monoclinic Mg₂Pb₅S₅Se₂ (Cm, #8), uniaxial strain ∥ [010]: -2%; r²SCAN; orientationally averaged effective hole mass (harmonic average): 0.289 m₀; ΔE vs. the undeformed cell: 2.182 meV per atom; uniaxial normal stress (compression negative): -1.377 GPa
r-TiAl₂, ε_biax = -2.4% in the (100) plane; HSE06; mean density of states in a window of roughly ±0.4 eV centred on E_F: 0.298 states/eV per atom
tetragonal Pb₆CdS₇ (I4/mmm, #139); LDA (remark: doubtful: it includes the strain energy of another functional's geometry); ΔE_f: -0.67 eV per atom
trigonal HfZr₂SiC₄ (P3m1, #156), pressure: 10 GPa; TASK; computed smallest direct gap: 1.433 eV
beta-BeO, ε_biax = +3% in the (100) plane; mBEEF; atomic volume: 7.4 Å3/atom; vs experiment: unstrained BeO (P42/mnm): volume 6.97 Å³/atom (diffraction)
Co2Sn (P63/mmc); PBEsol; atomic volume: 13.2 Å3/atom; vs experiment: volume 12.62 Å³/atom (diffraction)
trigonal Au₅Ag₄Bi (P3m1, #156); vdW-DF-C09; mean density of states in a window of roughly ±0.2 eV centred on E_F: 0.307 states/eV per atom
monoclinic Cd₄GeSiO₈ (P2/m, #10), ε_biax = +0.8% in the (010) plane; PBEsol; atomic volume: 11.3 Å3/atom
trigonal LaPtSbO₆ (P3̄1c, #163); r²SCAN; electron effective mass: 2.57 m₀
KYNb2O6 (I-42m); vdW-DF-C09; ΔE_f: -2.96 eV per atom
trigonal InCuTiCl₆ (P312, #149), ε_biax = -1.5% in the (0001) plane; PBEsol; atomic volume: 25.0 Å3/atom
hexagonal CuIn₃ (P6₃/mmc, #194); LDA (remark: doubtful: it includes the strain energy of another functional's geometry); energy relative to the P3m1 phase: 64.71 meV per atom
trigonal Sn₂As₂Te₅ (P3̄m1, #164), P3̄m1 ordering, 14% unlike pairs; r2SCAN+rVV10; volumetric mass density: 6.316 g cm⁻³; average distance from each atom to its closest neighbor: 2.921 Å; cell length a: 4.224 Å; lattice constant c: 34.89 Å
monoclinic Co₂Se₃ (P2₁/m, #11), uniaxial strain ∥ [001]: +0.5%; r²SCAN; atomic volume: 17.3 Å3/atom
orthorhombic Y₂S₂Se (Immm, #71), cell parameters taken from Bi₂S₂Se; r²SCAN; electron effective mass: 0.50 m₀
Co7RuNi2 (P3m1); r²SCAN; ΔE_f: 0.06 eV per atom